| Formula | Symmetry | System | Theory | Computed widest gap near the Fermi level [eV] | Computed gap between filled and empty levels [eV] | measured |
|---|---|---|---|---|---|---|
| CaSrGe | #62 | neutral Ge vacancy (VGe), 24-atom host supercell | DFT-LDA | 0.348 | 0.000 | - |
| SnTiO₄ | #119 | - | DFT (PBE) | 2.451 | 2.451 | - |
| Cd₅MgSe₆ | #156 | neutral Cd vacancy (VCd) (site 4 of 5), 48-atom host supercell | DFT (PBEsol) | 0.770 | 0.000 | - |
| CuPt-ordered Ga₀.₅Al₀.₅As | #160 | - | DFT (PBE) | 1.059 | 1.059 | - |
| ordered Sc₀.₅In₀.₅N | #164 | In-site Sn (SnIn) (site 2 of 2), 1/9 substitution | r2SCAN meta-GGA | 1.111 | 0.000 | - |
| Ga8Se5S3 | P3m1 | neutral Se-on-S antisite (site 1 of 3), 48-atom cell | r2SCAN+D4 | 1.562 | 1.562 | - |
| ordered ZnS₀.₅Te₀.₅ | #160 | - | PBE0@PBE | 1.802 | 1.802 | ZnS0.5Te0.5 (alloy): band gap 2.36 eV |
| ordered Hf₀.₅Zr₀.₅O₂ | #115 | - | HSE06 hybrid DFT | 5.964 | 5.964 | - |
| MoSSe | #187 | Mo-site Sb (SbMo) (next to 6 S), 1/8 substitution | vdW-DF-cx | 0.360 | 0.000 | MoSSe (P3m1): optical gap 1.78 eV (film, 1 layer, 0 K, photoluminescence of the neutral exciton) |
| Al5GaN6 | P31m | neutral N interstitial, 36-atom cell | r2SCAN meta-GGA | 1.680 | 0.847 | - |
| M'-yttrium tantalate | #13 | - | LAK | 4.709 | 4.709 | optical gap 5.1 eV (at an unstated temperature, from absorption and luminescence, on a powder) |
| Al₂Ga₃InN₆ | #156 | neutral In-on-N antisite (InN) (site 1 of 6), 36-atom host supercell | WC | 1.033 | 0.000 | - |